Compound, Space group, Functional, Cell volume per atom [Å^3/atom], measured
CuNi₄S₈, F4̄3m, r2SCAN, 16.3, -
Sr₃PdAl₃Si₂, P6̄2m, r2SCAN, 22.6, -
CaCd4O5, I4/m, r2SCAN, 13.2, -
Sc₃Fe₂Si₃, Cmcm, r2SCAN, 16.0, -
HoReB4, Pbam, r2SCAN, 10.2, -
CsCuFeF6, P-1, r2SCAN+U, 15.6, -
OsF₅, P2₁/c, r2SCAN+rVV10, 13.0, volume 14.18 Å³/atom (diffraction)
La6Sb3As2P, C2/m, r2SCAN+rVV10, 31.7, -
BaSc₂F₈, C2, r2SCAN, 14.9, -
RbTlS₅, Cm, r2SCAN+rVV10, 27.1, -
Ca3Mn2N4, C2/m, r2SCAN, 14.1, -
Rb₂GeBr₅Cl, I4mm, r2SCAN+rVV10, 30.5, -